Calculated properties

According to DFT-PBE, rhombohedral Eu2AsBr (R-3m) has a maximum local magnetic moment of 6.79 Bohr magnetons, a saturation magnetization of 1.33 T, a Fermi-level spin polarization magnitude of 96 % and an energy by which FM order is favored over the best competing order of 6 meV per magnetic atom. At the DFT-r2SCAN level, orthorhombic Ti2TaN3 (Immm) shows an enthalpy of formation of -1.66 eV/atom. At the DFT-r2SCAN level, cubic Co2FeSb (Fm-3m) shows a volume per atom of 13.4 Å³/atom. According to DFT-PBE, cubic U4As3 (I-43d) has a crystallographic density D_x of 12.47 g cm⁻³, an energy relative to the most stable decomposition products of 75 meV/atom, an E_coh of 5.41 eV/atom and a density of states at the Fermi energy of 2.25 per eV per atom. According to DFT-PBE, tetragonal KBaPO4 (I-4) has a volume per atom of 18.7 Å³/atom. In the lab, KBaPO4 (Pnma) shows a volume of 15.55 Å³/atom (diffraction). According to DFT-r2SCAN, orthorhombic LiScTiO4 (Imma) has an enthalpy of formation of -3.28 eV/atom. According to r²SCAN+U, triclinic Mn3F8 (P-1) has a crystallographic density D_x of 3.56 g cm⁻³ and an energy relative to the most stable decomposition products of 13 meV/atom. At the DFT-r2SCAN level, monoclinic Cu2O(SO4) (C2/m) shows a maximum local magnetic moment of 0.65 Bohr magnetons. In the lab, it shows an ordered moment of 0.86 μB (monoclinic dolerophanite, for Cu, 1.5 K, neutron powder diffraction).